[r2SCAN on HSE06 geometries] rutile TiO2 (P42/mnm), Cu on Ti's site, charge +2, spin 5/2, about C1 symmetry, nucleus: O with 2 Ti at 1.90 Å and 1 Cu at 1.95 Å, 1.95 Å from the atom with the most spin (remark: a lower, rearranged state exists): nuclear quadrupole coupling constant of ¹⁷O = -3.51 MHz, atomic spin population (Voronoi partitioning) = 0.143 electrons
[HSE06-D3(BJ)//r2SCAN+rVV10 with a ωB97M-V cluster correction] otherwise H-saturated 4H-SiC(112̄0), reaction C2H5* → H* + C2H4(g) (β-hydride elimination; the group's β H atom goes to the Si atom that bore the alkyl) at two bonded surface atoms (Si-C2H5 and C-H), 1.07 nm² cell (remark: not checked against measurements): E_act = 4.79 eV, reverse activation energy from the adsorbed products = 3.50 eV
[RPBE on rescaled PBEsol geometries] Fe (Im-3m), cleavage through a sheet of Sb on Fe sites in the (110) plane, 4.55 Sb per nm² or 1 per 4 primitive cells of the plane, neutral cell, cut between atomic planes 1.97 Å apart (remark: the same calculation in PBEsol missed its lab check): E_seg per Sb atom (bulk → relaxed cleavage surface, negative values weaken cohesion) = -2.29 eV, relative shift of the relaxed separation work from the pure-crystal value = -35.9 %
[harmonic transition-state theory on r2SCAN+rVV10//rev-vdW-DF2] the reaction AlH(Me-amd)* → Al(Me-amd)* + H* on Rh(111), Me-amd: N,N'-dimethylacetamidinate (remark: the same calculation in rev-vdW-DF2 missed its lab check on barriers; the slab's lower magnetic state isn't used): log₁₀ of the forward rate constant kf (s⁻¹) at 200 °C = 12.9, log₁₀ of the forward rate constant kf (s⁻¹) at 300 °C = 13.0, log₁₀ of the forward rate constant kf (s⁻¹) at 400 °C = 13.0, log10(k_rev/s⁻¹) at 300 °C, per site at unit coverages = 13.1
[rev-vdW-DF2] the reaction HCOOH* → HCO* + OH* on Ru(0001) precovered with 1.3 PhEt per nm², 1.59 nm² cell, PhEt: ethylbenzene (remark: this method missed its lab check on clean surfaces' barriers; an adsorbed state may be short-lived): reverse activation energy relative to the separately adsorbed products = 0.84 eV
[r2SCAN+rVV10] bare (110) face of molybdenum, inhibitor layer of 1-octanethiol (bound by OctSH → C8H17S* + ½ H2), 1.54 nm² cell, 0.7 molecules per nm²: van der Waals footprint of the molecules as a fraction of the surface area = 0.33, maximum gap diameter, d_max = 8.8 Å, ⟨z_top⟩ of the adsorbed molecules relative to the surface = 4.9 Å
[ωB97X-D3(BJ)] gaseous Se(SH)⁺, triplet, cation of: (sulfanyl)selenium (remark: a ground state's spin is unsure): q_Hirshfeld(Se) = 0.57 e, hydrosulphide ligand charge (Hirshfeld) = 0.43 e, spin population (Hirshfeld) of the selenium atom = 1.50, Hirshfeld spin population on the sulfanyl ligand = 0.51
[PBEsol] clean Si0.5Ge0.5(001)-2×1, band of the symmetric Si-Cl stretch of Cl bonded to Si (mixed with the Si-Si stretch of SiH bonded to two Cl and Si; one mode per cell) at the reacting site after the step SiH2Cl2(g) → SiHCl2* + H* (at the two atoms of one dimer (bare Si and bare Si)), 2.5 nm² cell (remark: the product may have lower forms): average interatomic distance in the bonds that stretch = 2.062 Å
[rev-vdW-DF2//r2SCAN+rVV10] a-Al₂O₃ with a surface OH coverage of 7.2 per nm², reaction Ru(tmm)(CO)3 → Ru(tmm)(CO)2* + CO (Ru(tmm)(CO)3 = tricarbonyl(trimethylenemethane)ruthenium) at a full inhibitor layer of acetic acid (bound by AcOH + OH* → C2H3O2* + H2O; 5.4 per nm²), 1.11 nm² cell (remark: not checked against measurements; a surface atom is drawn up, over an unknown barrier; one patch of a glass that a learned potential made; the reference layer relaxed to a lower form; the slab has a lower form): E(adsorbed products) − E(separated reactants) = 1.94 eV, overall energy change of reaction from isolated reactants to isolated products = 2.10 eV
[HSE06 ΔSCF on r2SCAN+rVV10 geometries] (101) surface of α-cristobalite SiO₂ with a single-silanol density of 4.9 nm⁻², C atom (in C4H14N3Sn; bonded to 3 H and N; one of 4 alike) of the adsorbed product of the step O-Sn(NMe2)3* + NH3 → O-Sn(NH2)(NMe2)2* + HNMe2 (earlier: Sn(NMe2)4 binds at O-H and loses NMe2 as HNMe2), coverage 0.61 per nm² (remark: not checked against measurements; the product may have lower forms): C 1s BE shift vs. C bonded to 3 H and N in Sn(NMe2)4(g) = 0.39 eV
[r2SCAN molecular dynamics] uncovered Pt(111) substrate, one impact of a neutral 6.8 eV Xe atom, incident at 45° from the normal, on a line that passes 1.17 Å from Pt at the top and 1.94 Å from Pt at the top, slab at 0 K, depths below the host's highest atom, negative above it (remark: one trajectory, not a mean): kinetic energy (KE) of the substrate atoms at a simulation time of 1.3 fs = 0.00 eV, kinetic energy (KE) of the substrate atoms at a simulation time of 24 fs = 0.00 eV, kinetic energy (KE) of the substrate atoms at a simulation time of 44.4 fs = 0.00 eV, kinetic energy (KE) of the substrate atoms at a simulation time of 64.9 fs = 0.00 eV, kinetic energy (KE) of the substrate atoms at a simulation time of 85.9 fs = 0.02 eV, kinetic energy (KE) of the substrate atoms at a simulation time of 108.7 fs = 0.27 eV
[r2SCAN+rVV10] Si(100)-(2×1), with one H on each dimer atom, bis(cyclopentadienyl)ruthenium adsorbed, 1.18 nm² cell: d_min(Ru_molecule–H_surface) = 3.23 Å
[r2SCAN] CaPd5 (P6/mmm): a-axis length = 5.295 Å, unit-cell parameter c = 4.424 Å; vs experiment: a = 5.147, c = 4.224 Å (diffraction)
[r2SCAN] H interstitial in amorphous In-Zn-O (In:Zn = 1:1), charge -1, with H bonded to Zn at 1.64 Å, Zn at 1.65 Å, and 2.45 Å from the nearest O (remark: a learned potential made the glass; this method's wavenumbers just missed their lab check): highest harmonic vibrational frequency of H = 1591 1/cm, Bader net charge on hydrogen = -0.39 e
[PBE0-D3(BJ)/SMD//B3LYP-D4] Si-H bond breaking in SiF₃-H (etchant: HF, solvent: water), 3 further explicit waters, etchant at 1 mol/L, associative path (remark: this method missed its lab check; the change with temperature is unreliable): log10(k_Eyring/s⁻¹) per bond at 80 °C with 1 mol/L etchant = 4.2
[r2SCAN ΔSCF on r2SCAN+rVV10 geometries] bare RuAl(110), Pt atom (bonded to 3 C, and to 2 Al and 2 Ru of the surface) of intact adsorbed Pt(MeCp)Me3, coverage 1.00 per nm² (remark: its lab check passed, but had no case like this; partly dissociated, with a bond stretched by over 18%; its calibration, in a metal, may not carry over; at best metastable, as a reacted form is lower; less sure for a transition metal in a compound): binding energy Eb of the platinum 4f7/2 level with respect to the Fermi energy after calibration to one experimental line = 72.23 eV
[ωB97X-D3(BJ)] gaseous Ga(vinyl)⁺, doublet, cation of: vinylgallium: q_Hirshfeld(Ga) = 0.79 e, Hirshfeld charge of the vinyl ligand = 0.21 e, spin population (Hirshfeld) of the gallium atom = 0.56, Hirshfeld spin population on the ethenyl ligand = 0.44
[ωB97X-D3(BJ)] gaseous HfCpF⁻, doublet, anion of: (cyclopentadienyl)fluorohafnium: ZPVE = 2.287 eV
[r2SCAN+rVV10] tetragonal (P42/nmc) ZrO₂ co-doped with La on 6.25% and Ti on 3.12% of the cation sites, with compensating vacancies on 1.56% of the O sites, stress-free, one quasi-random Zr29La2TiO63 cell (remark: not checked against measurements): ε∞ (mean) = 5.08
[transition-state theory on ωB97M-V//r2SCAN+rVV10] amorphous Si3N4 with 4.3 NH2 and 4.3 NH per nm², tricarbonyl(trimethylenemethane)ruthenium adsorbed on a full inhibitor layer of trichloro(propyl)silane (bound by Si(nPr)Cl3 + H* → SiC3H7Cl2* + HCl; 2.6 per nm²), 1.16 nm² cell (remark: not checked against measurements; one patch of a glass that a learned potential made; the slab has a lower form; with estimated vibrations): Ea(molecular desorption, 250 °C) in the Arrhenius rate law = 0.58 eV, decadic logarithm of the molecular desorption rate constant in s⁻¹ at 150 °C = 10.7, decadic logarithm of the molecular desorption rate constant in s⁻¹ at 250 °C = 12.0, decadic logarithm of the molecular desorption rate constant in s⁻¹ at 350 °C = 12.9
[transition-state theory on r2SCAN+rVV10] a single Mo adatom on W(110) with Ga in a quarter of its top layer (remark: not checked against measurements; the added element's arrangement is assumed): single-path hopping rate in the most favourable direction at 25 °C = 5e-13 s⁻¹, single-path hopping rate in the most favourable direction at 100 °C = 4.4e-08 s⁻¹, single-path hopping rate in the most favourable direction at 250 °C = 0.020 s⁻¹, single-path hopping rate in the most favourable direction at 400 °C = 26 s⁻¹
[binary-encounter-Bethe (BEB) theory on Hartree-Fock orbitals with an ωB97M-V threshold] gaseous SbF2Br, name: bromodifluoroantimony (remark: not checked against measurements): maximum total electron-impact ionization cross section = 8.83 Å², peak position of the electron-impact ionization cross section = 80 eV
[HSE06 on r2SCAN geometries] non-crystalline In–Ga–Zn oxide with [In]:[Ga]:[Zn] = 1:3:6, Zn atom (neighbours O at 1.96, 1.98, 2.01 and 2.05 Å; nearest metal Zn at 3.05 Å; 2.05 Å from the defect) at an O vacancy (charge +2; the missing O was bonded to 1 Ga and 3 Zn; nearest metals Zn at 2.1 Å, Zn at 2.4 Å, Ga at 2.5 Å, Ga at 2.9 Å and Zn at 3.2 Å) (remark: such values missed their lab check; a learned potential made the glass; the structure isn't a minimum in HSE06; includes a lasting rearrangement of the glass; the sign means little, as η is near 1): ⁶⁷Zn quadrupolar coupling constant C_Q = -13.1 MHz, EFG asymmetry parameter η = 0.99
[r2SCAN-D4//ωB97X-D3(BJ)] process AlHI₂(g) + e⁻ → AlHI(g) + I⁺(g) + 2e⁻ (remark: not checked against measurements): reaction threshold energy from thermochemistry at 0 K = 13.78 eV
[ωB97M-V/SMD//B3LYP-D4 with 12 explicit outer waters] complex-formation step [Cu(H₂O)₄]⁺ + C₂F₃O₂⁻ → [Cu(C₂F₃O₂)(H₂O)₃] + H₂O in aqueous medium, ligand, in any protonation state: trifluoroacetate (remark: this method missed its lab check; the method's mean absolute error on like measurements is 1.8 log units): log K for binding at 25 °C = -0.4, standard free energy of reaction (ΔG°_r, 25 °C) = 2.3 kJ mol⁻¹
[r2SCAN+rVV10] monoclinic (P21/c) ZrO2 with In on 6.25% of the cation sites and Ta on 6.25% of the cation sites, stress-free, one quasi-random Zr28In2Ta2O64 cell (remark: not checked against measurements): Hill average of the bulk modulus, KH = 166 GPa, Hill-averaged shear modulus = 90 GPa
[transition-state theory on PBE0-D3(BJ)] gas-phase reaction GeMe3(iPr) → GeHMe3 + propene (remark: not checked against measurements): log10 of the high-pressure-limit unimolecular rate constant k∞ in s⁻¹ at 200 °C = -29.2, log10 of the high-pressure-limit unimolecular rate constant k∞ in s⁻¹ at 300 °C = -21.8, log10 of the high-pressure-limit unimolecular rate constant k∞ in s⁻¹ at 400 °C = -16.5
[scalar-relativistic ωB97M-V] pair of neutral O and Au atoms in vacuum, lowest electronic state found, classical scattering by the repulsive part of the potential, by centre-of-mass energy (remark: not checked against measurements): momentum transfer cross-section σmt at a collision energy of 100 eV = 3.00 Å², momentum transfer cross-section σmt at a collision energy of 300 eV = 1.85 Å², momentum transfer cross-section σmt at a collision energy of 1000 eV = 0.972 Å², momentum transfer cross-section σmt at a collision energy of 3000 eV = 0.473 Å²
[optB88-vdW//rev-vdW-DF2] the reaction CH2OH* → CHOH* + H* on Cu(111) (remark: not checked against measurements): ΔE_rxn (species adsorbed separately) = 0.47 eV
[RPBE//rev-vdW-DF2] COOH(ads) → CO(ads) + OH(ads) on NiSi₂(111) with Si termination: transition-state energy relative to the adsorbed reactant = 0.74 eV
[r2SCAN with HSE06 band edges] cuprite Cu₂O, W replacing Cu, in the growth that favours it most, with chemical potentials relative to the elements of -4.55 eV for W and 0 eV for Cu (remark: not checked against measurements): E_form at the VBM (q = +2) = 5.71 eV, E_form at the VBM (q = +1) = 5.44 eV, E_form at the VBM (q = 0) = 6.66 eV, E_form at the VBM (q = -1) = 8.08 eV, E_form (EF at midgap) = 6.46 eV
[r2SCAN ΔSCF] non-crystalline In–Ga–Zn oxide with [In]:[Ga]:[Zn] = 1:1:2, In atom (neighbours O at 2.10, 2.14, 2.19, 2.20, 2.22 and 2.30 Å; nearest metal Zn at 2.96 Å), defect-free, quenched sample 1 (remark: not checked against measurements; a learned potential made the glass): ΔEB(In 3d) with respect to the pristine-film In average = -0.33 eV